{"formula": "Al1 Ga3 O6", "sg": "Cm", "lab value": "Al0.5Ga1.5O3 (alloy, monoclinic beta, C2/m): band gap = 5.15 eV (film, XPS energy loss onset)", "xc": "optB88-vdW", "calculated direct band gap [eV]": 2.873}
{"formula": "Al1 Ga1 N1 P1", "sg": "Pmc2_1", "xc": "revPBE+D3", "remark": "doubtful: it includes the strain energy of another functional's geometry", "E_form [eV atom⁻¹]": -0.66}
{"formula": "Al1 Ga2 N4 Sc1", "sg": "P-42m", "xc": "PBE", "bulk modulus K [GPa]": 164}
{"formula": "Ga1 In1 O3", "sg": "R3c", "case": "+3% biaxial strain in the (0001) plane", "lab value": "unstrained Ga1 In1 O3 (P63/mmc): volume = 11.42 Å³/atom (diffraction)", "xc": "PBE", "V/N [Å3/atom]": 11.9}
{"formula": "pyrite-type CdS2", "xc": "HSE06@PBE", "calculated direct band gap [eV]": 2.436}
{"formula": "filled skutterudite LaFe4Sb12", "xc": "PBEsol", "E_form [eV atom⁻¹]": -0.29}
{"formula": "Ba1 O9 Ti2 V2", "sg": "Pmmn", "xc": "r2SCAN", "magnetic moment [μB per atom]": 0.14}
{"formula": "21R-carborundum", "case": "+1.5% biaxial strain in the (11-20) plane, other dimensions held", "xc": "LDA", "remark": "doubtful", "total energy per atom referenced to zero strain [meV per atom]": 8.214}